HSE06 gives Mg4VO5 (I4/m) a calculated Eg^dir of 3.25 eV, a volumetric mass density of 4.01 g cm⁻³ and an energy above the lowest-energy combination of other phases of 8 meV per atom.
HSE06 predicts that SrPaCl6 (R-3) has a calculated Eg^dir of 3.38 eV.
HSE06 predicts that Cs3Bi (Fm-3m) has a calculated Eg^dir of 1.19 eV and a calculated Eg (with SOC) of 0.38 eV. In experiments on Cs3Bi (Fm-3m), the band gap is 0.55 eV (β).
HSE06 predicts that KAsO2 (Cc) has a calculated Eg^dir of 4.57 eV.
HSE06 predicts that Cs2KSbBr6 (Fm-3m) has a calculated Eg^dir of 3.60 eV.
HSE06 gives MgCd2Se3 (Imm2) a calculated Eg^dir of 2.12 eV and a calculated Eg (with SOC) of 2.00 eV.
HSE06 gives Cu2ZnSiTe4 (I-4) a calculated Eg^dir of 1.45 eV. Experimentally, Cu2ZnSiTe4 (tetragonal, I-42m) has a band gap of 1.47 eV.
HSE06 predicts that Sm3FeAlS7 (P63) (remark: 4f levels left out) has a calculated Eg^dir of 2.80 eV.
HSE06 predicts that InSiS3 (P-31m) has a calculated Eg^dir of 2.91 eV and a calculated Eg (with SOC) of 2.23 eV.
HSE06 gives Bi4O7 (P-1) a calculated Eg^dir of 2.29 eV. Experimentally, Bi4O7 (P-1) has a band gap of 1.89 eV (optical gap quoted from earlier work).
HSE06 predicts that Na2CN2 (C2/m) has a calculated Eg^dir of 4.72 eV.
HSE06 predicts that K3I2Br (P-3m1) has a calculated Eg^dir of 4.86 eV.
HSE06 predicts that Cd2ZnS3 (Cmc21) has a calculated Eg^dir of 2.50 eV and a calculated Eg (with SOC) of 2.48 eV.
HSE06 gives Na3PdIn3O8 (C2/m) a calculated Eg^dir of 2.75 eV.
HSE06 predicts that ordered In0.5Ga0.5As0.5P0.5 (R3m) has a calculated Eg^dir of 0.66 eV and a calculated Eg (with SOC) of 0.54 eV.
HSE06 predicts that Ga(SH)S (Pna21) has a calculated Eg^dir of 3.79 eV.
HSE06 predicts that CsSnSbTe3 (P21/m) has a calculated Eg^dir of 1.15 eV.
HSE06 predicts that LiSCN (Pnma) has a calculated Eg^dir of 4.96 eV.
HSE06 predicts that RbCuMnSe2 (I-4m2) has a calculated Eg^dir of 2.63 eV.
HSE06 predicts that weberite-type Ca2Sb2O7 has a calculated Eg^dir of 4.08 eV.
HSE06 gives ordered K0.5Na0.5Cl (R-3m) a calculated Eg^dir of 6.56 eV.
HSE06 gives NaMgAs (P4/nmm) a calculated Eg^dir of 1.82 eV.
HSE06 predicts that Y2MnS4 (Cmc21) has a calculated Eg^dir of 2.27 eV, a volumetric mass density of 3.97 g cm⁻³ and an energy above the lowest-energy combination of other phases of 39 meV per atom. In the lab, it shows a density of 3.94 g/cm³ (MnY2S4 type).
HSE06 predicts that CaAgPO4 (Cmcm) has a calculated Eg^dir of 4.77 eV.